GaNiV (space group I4mm) (on the lattice of VRuGa) was studied in r2SCAN+rVV10, where its (ρλ)_ab equals 8.749 10⁻¹⁶ Ω m² and its ρ_0λ along c equals 10.25 10⁻¹⁶ Ω m².

Within PET-MAD-S 1.6 (machine-learned potential), In6N2P3As (space group P3m1) is found to have a cell volume per atom of 22 Å³/atom.

Ga2NSb (space group Cm) was studied in PET-OMAD-S (machine-learned potential), where its lowest zone-center optical phonon frequency (negative if imaginary) equals 15.20 cm^-1.

LaScZn2 (space group P4/mmm) was studied in DFT-PBEsol (remark: without LO-TO splitting), where its ω_max(Γ) equals 199 cm^-1.

Within TPSS, hexagonal palladium monotelluride (+1% biaxial strain in the (0001) plane, other dimensions held) is found to have a mean density of states in a window of roughly ±0.2 eV centred on E_F of 0.529 states/eV per atom, a mean magnitude of the group velocity on the Fermi surface of 5.709 10⁵ m/s, a strain energy per atom of 3.041 meV per atom and an average in-plane stress (tensile positive) of 2.273 GPa.

Pt5Rh (space group C2/m) (+2.4% uniaxial strain along [100]) was studied in DFT (r2SCAN), where its largest Pt–ligand distance in the first coordination shell equals 2.838 angstrom and its mean lateral strain ε_lat equals -0.891 %.

sodium metaantimonite (space group C2/c) was studied in DFT-PBEsol, where its formation energy per atom equals -1.5 eV/atom.

EuMn2Bi2 (space group P-3m1) was studied in DFT (r2SCAN) (remark: not the ground state; without LO-TO splitting), where its ω_max(Γ) equals 161 cm^-1.

Within r2SCAN+D3(BJ), Cs2Ti2O5 (space group C2/m) is found to have an ε_s of 11.

L12 NbRh3 (-3% biaxial strain in the (110) plane) was studied in DFT (r2SCAN), where its cell volume per atom equals 14 Å³/atom. Measurements on unstrained NbRh3 (Pm-3m) find a volume of 14.43 Å³/atom (diffraction).

Within DFT (LDA), Br3CdCl3KSb (space group P1) (remark: doubtful: it relaxed to a cell whose proportions differ from the given one's by over 8%) is found to have a reciprocal of the direction-averaged inverse hole effective mass of 1.283 mₑ and a ΔH_mix relative to KCdSbCl6 (P312) and KCdSbBr6 (P312) of -3.487 meV per atom.

Ge3Si7 (space group R3m) (+1.5% biaxial strain in the (0001) plane, other dimensions held) was studied in hybrid DFT (HSE06), where its lowest zone-center optical phonon frequency (negative if imaginary) equals 66.88 cm^-1.

Within evGW0@r2SCAN, Al2CaGe2O8 (space group P-3) is found to have a calculated VBM–CBM gap of 7.2 eV.

Ba2CaS4Sr (space group Cmmm) was studied in DFT (LDA), where its calculated VBM–CBM gap equals 2.0 eV.

Within OFR2, Cu4InSc (space group F-43m) (+0.8% uniaxial strain along [001]) is found to have a calculated VBM–CBM gap of 0.0 eV.

Within PET-MAD-S 1.6 (machine-learned potential), scheelite-type SrMoO4 (space group I41/a) (+1.5% biaxial strain in the (001) plane) is found to have a strain energy per atom of 2.687 meV per atom and an average in-plane stress (tensile positive) of 1.952 GPa.